formula; space group; case; functional; remark; volume [Å³/atom]; lab value
MgNi4S6; R-3, No. 148; -1.5% [0001] uniaxial strain; PBEsol; -; 14.1; -
BeGa2O4; P21/m; -; PBE; -; 11.6; -
ordered Cs0.25Rb0.75Au; Im-3m, No. 229; -; r²SCAN; -; 35.8; -
GeSiS2Se2; C2; +0.5% uniaxial strain along [001]; PET-OMat-S (machine-learned potential); -; 26.8; -
Th2BiN2; I4/mmm, No. 139; at 1 GPa; PET-OMat-S (machine-learned potential); -; 23.3; Th2BiN2 (I4/mmm) at ambient pressure: volume = 22.62 Å³/atom (diffraction)
Te; Pmma; -; vdW-DF-cx; doubtful; 31.7; Te (P3121): volume = 33.99 Å³/atom (diffraction)
Bi2O2Se; I4/mmm, No. 139; +1.5% [001] uniaxial strain; PBEsol; -; 18.4; unstrained Bi2O2Se (I4/mmm): volume = 18.49 Å³/atom (diffraction)
body-centered cubic Nb; -; -; MACE-MPA-0 (machine-learned potential); -; 18.2; volume = 17.98 Å³/atom (diffraction)
ZrGe3O8; C222, No. 21; -3% (100) biaxial strain; PBE; -; 11.8; -
zinc-blende AlP; -; -; PBE; -; 20.9; -
Fe2TiO5; Cmc2_1, No. 36; +1.5% [100] uniaxial strain; PBE; -; 11.7; unstrained Fe2TiO5 (C2/c): volume = 10.43 Å³/atom (diffraction)
Ti2W2AlC3; P3m1, No. 156; +1% [0001] uniaxial strain; r²SCAN; -; 12.0; -
ordered Hf0.25Ti0.75; P-6m2, No. 187; -; LDA; -; 17.3; -
CaCo2Ge2; I4/mmm, No. 139; -; MACE-MPA-0 (machine-learned potential); -; 16.3; -
NiPd; P-3m1; -; PET-OMat-S (machine-learned potential); -; 13.3; -
cubic HfO2; Fm-3m, No. 225; -; SevenNet-l3i5 (machine-learned potential); -; 10.9; volume = 11.15 Å³/atom (diffraction)
In2Ga3AlSb6; P3m1, No. 156; -; SevenNet-0+D3(BJ) (machine-learned potential); -; 30.8; -
WHf3Si4; Pmm2, No. 25; -; PBE; -; 17.2; -
ordered InAs0.25Sb0.5P0.25; Pm, No. 6; -; PBE; -; 32.2; -
Cr3Si-type Nb3Si; -; -; PBE; -; 16.7; Nb3Si (Pm-3m): volume = 18.79 Å³/atom (diffraction)
ordered Si0.5Ge0.5; Cc, No. 9; -; GFN1-xTB (tight binding); -; 23.1; -
CaPbNb2O6; P4/mmm, No. 123; -; LDA; -; 12.6; -
ordered Cd0.5Zn0.5Te; P-4m2, No. 115; -; PBE; -; 32.5; -
CoZnTe2; P-3m1, No. 164; -; RPBE; -; 21.2; -